First-principles data

A neutral vacant gallium site (Va_Ga) (4-fold site) in Ba2CuGa3Al4 in P-4m2, #115 (30-atom simulation cell) was studied in GGA-PBEsol, where its density of states within about 0.4 eV of the Fermi level equals 0.418 states/eV per atom.
Within GGA-PBEsol, a chlorine atom occupying a selenium lattice site (Cl_Se) (site 1 of 2) in MgScSe2 in R3m, #160 (sublattice concentration 1/14) is found to have a density of states within about 0.4 eV of the Fermi level of 0.498 states/eV per atom.
Within HSEsol, a neutral vacant oxygen site (Va_O) (site 2 of 2) in Ti6C2NO3 in C2/m, #12 (36-atom simulation cell) is found to have a density of states within about 0.4 eV of the Fermi level of 0.335 states/eV per atom.
Within r2SCAN+SOC, Pb substituting for Ti (site 1 of 2) in Ti6NbMoC4 in R3m (1 in 12) is found to have a density of states within about 0.4 eV of the Fermi level of 0.643 states/eV per atom.
ScHfZrAl3 in Imm2, #44 was studied in optB88-vdW, where its density of states within about 0.4 eV of the Fermi level equals 0.769 states/eV per atom.
C substituting for N in Np2NSb in R-3m (14.3% C) was studied in GGA-PBEsol, where its density of states within about 0.4 eV of the Fermi level equals 2.413 states/eV per atom, its spin polarisation near the Fermi level equals 70.81 %, its net spin moment of the cell equals 50.66 μB and its largest spin moment on one atom equals 2.851 μB.
Within LDA, Fe3Sn in Fm-3m is found to have a density of states within about 0.4 eV of the Fermi level of 0.928 states/eV per atom, a spin polarisation near the Fermi level of -37.04 % and a largest spin moment on one atom of 2.551 μB. As measured, Fe3Sn (P63/mmc) has an ordered moment of 2.27 μB (single crystal, for Fe, 2 K, SQUID saturation magnetisation per Fe).
Ga2Al4N3As3 in P3m1 was studied in SCAN, where its density of states within about 0.4 eV of the Fermi level equals 0.068 states/eV per atom.
Within vdW-DF-C09, an aluminum atom occupying an indium lattice site (Al_In) (8-fold site) in IrIn3 in P42/mnm, #136 (sublattice concentration 1/24) is found to have a density of states within about 0.4 eV of the Fermi level of 0.302 states/eV per atom.
Within vdW-DF2, IrCuAl2 in Cmme, #67 is found to have a density of states within about 0.4 eV of the Fermi level of 0.106 states/eV per atom.
CrZrTaC3 in Imm2 was studied in HSE12, where its density of states within about 0.4 eV of the Fermi level equals 0.117 states/eV per atom, its spin polarisation near the Fermi level equals 16.96 % and its largest spin moment on one atom equals 2.549 μB.
MnFe5Pd2 in Cmmm, #65 was studied in GGA-PBEsol, where its density of states within about 0.4 eV of the Fermi level equals 0.946 states/eV per atom, its spin polarisation near the Fermi level equals -35.82 % and its largest spin moment on one atom equals 3.385 μB.
Within mBEEF, a neutral native aluminum interstitial (Al_i) in ZrTa3Al2C2 in P3m1, #156 (32-atom simulation cell) is found to have a density of states within about 0.4 eV of the Fermi level of 0.292 states/eV per atom.
An oxygen atom occupying a nitrogen lattice site (O_N) (next to 3 Sc and 3 Ti) in Sc3Ti5N8 in R-3m, #166 (6.25% O-doped) was studied in MS0, where its density of states within about 0.4 eV of the Fermi level equals 0.356 states/eV per atom.
Within TPSS, a germanium atom occupying an aluminum lattice site (Ge_Al) in WZnAl2 in I4/mmm, #139 (sublattice concentration 1/18) is found to have a density of states within about 0.4 eV of the Fermi level of 0.164 states/eV per atom.
Within r²SCAN, a neutral hydrogen interstitial defect (H_i) in Mg3Ga in P-6m2, #187 (48-atom simulation cell) (remark: doubtful) is found to have a density of states within about 0.4 eV of the Fermi level of 0.387 states/eV per atom.
Within LAK, K substituting for Rb in Laves phase RbBi2 (12.5% K) (remark: doubtful: the k-mesh, or the interpolation on it, may be too coarse) is found to have a density of states within about 0.4 eV of the Fermi level of 0.277 states/eV per atom.
Within optPBE-vdW, a neutral vacant gallium site (Va_Ga) (next to 1 Ga and 3 N) in Ga3AlNP3 in R3m, #160 (32-atom simulation cell) is found to have a density of states within about 0.4 eV of the Fermi level of 0.141 states/eV per atom.
Within r2SCAN+SOC, Ti in P6/mmm, #191 (remark: doubtful: the average over energy may be far from the value at the Fermi level itself, and can even change the other way) is found to have a density of states within about 0.4 eV of the Fermi level of 1.031 states/eV per atom.
Within r2SCAN+rVV10, a manganese atom occupying a titanium lattice site (Mn_Ti) (next to 2 Ir and 6 Ru) in Ti6Ru5Ir in Immm, #71 (sublattice concentration 1/12) is found to have a density of states within about 0.4 eV of the Fermi level of 0.265 states/eV per atom, a spin polarisation near the Fermi level of 10.07 %, a net spin moment of the cell of 4.739 μB and a largest spin moment on one atom of 4.046 μB.
Within GGA-PBEsol, BaRh3Ge2 in P6/mmm, #191 is found to have a density of states within about 0.4 eV of the Fermi level of 0.360 states/eV per atom.
Ba2MgPd4Sb3 in P-4m2, #115 was studied in HSE, where its density of states within about 0.4 eV of the Fermi level equals 0.353 states/eV per atom.
Cu substituting for Ag (site 2 of 2) in 4H-Ag in P63/mmc (1 in 36) was studied in GGA-PBEsol, where its density of states within about 0.4 eV of the Fermi level equals 0.283 states/eV per atom.
A neutral vacant nitrogen site (Va_N) (next to 2 Hf, 1 Ti and 3 Zr) in ordered Hf0.25Zr0.5Ti0.25N in I-4m2, #119 (32-atom simulation cell) was studied in BEEF-vdW, where its density of states within about 0.4 eV of the Fermi level equals 0.409 states/eV per atom.